Calculated properties

orthorhombic MgSiN2 (space group Pna21), +3.6% shear strain between [001] and [010]; WC; computed minimum vertical band gap: 4.545 eV [expt.: MgSiN2 (Pna21): smallest direct gap = 6.35 eV (film, optical transmittance)]
Au₂In (space group #38), ε_biax = -3% in the (001) plane; PBE (remark: doubtful); total energy per atom referenced to zero strain: 11.14 meV/atom
AlN₂Sc (space group #166), ε_biax = +2% in the (112̄0) plane; PW91; harmonic average of the effective mass of holes over crystal directions: 0.485 m0; total energy per atom referenced to zero strain: 11.84 meV/atom; average in-plane stress (tensile positive): 9.531 GPa
2H-CuAlO2 (space group P63/mmc), +1.2% biaxial strain in the (0001) plane; PBEsol; lattice parameter a: 2.885 Å; lattice constant c: 11.24 Å; mass per unit volume: 5.023 g/cm³; average nearest-neighbour interatomic distance: 1.871 Å; minimum first-shell distance around Cu: 1.854 Å; longest Cu–neighbour distance in the first coordination sphere: 1.854 Å [expt.: unstrained CuAlO2 (P63/mmc): a = 2.858, c = 11.293 Å (diffraction); unstrained CuAlO2 (delafossite, R-3m): density = 5.06 g/cm³]
hexagonal SZn, [0001] axis strained uniaxially by +0.75%; rev-vdW-DF2; computed minimum vertical band gap: 1.883 eV [expt.: unstrained SZn (2H, P63mc): band gap = 3.91 eV (2 K, gap at Gamma)]
Nb6BiSb (space group Pm-3); PET-OMAD-S (machine-learned potential); volume: 18.3 Å³/atom
Al₂La₃O₉Ti (space group #123), [110] axis strained uniaxially by +1%; PET-OMat-S (machine-learned potential); total energy per atom referenced to zero strain: 0.968 meV/atom; uniaxial stress (tension positive): 2.675 GPa
CdCl₂ (space group #166); rVV10; frequency of the highest optical mode at Γ in the computed cell: 228.4 cm^-1
Ge₄NbTi (space group #22), at a pressure of 20 GPa; r2SCAN; lattice parameter a: 4.819 Å; b lattice parameter: 8.273 Å; lattice constant c: 8.587 Å; mass per unit volume: 8.368 g/cm³; average nearest-neighbour interatomic distance: 2.547 Å; minimum first-shell distance around Ti: 2.561 Å
AlSb (space group #194); rSCAN (remark: doubtful: it includes the strain energy of another functional's geometry); formation energy: 0.01 eV atom⁻¹ [expt.: AlSb (cubic, F-43m): formation enthalpy = -50.2 kJ/mol, or -0.26 eV/atom (298 K)]
Hf₅N₈Sn (space group #166), ε_biax = -1% in the (0001) plane; PBE; volume: 13.2 Å³/atom
AlN₄Sc₂Y (space group #119), ε_biax = -0.75% in the (001) plane; PBEsol (remark: doubtful: the gap is so narrow that the bands may be inverted); electron band mass: 0.18 m0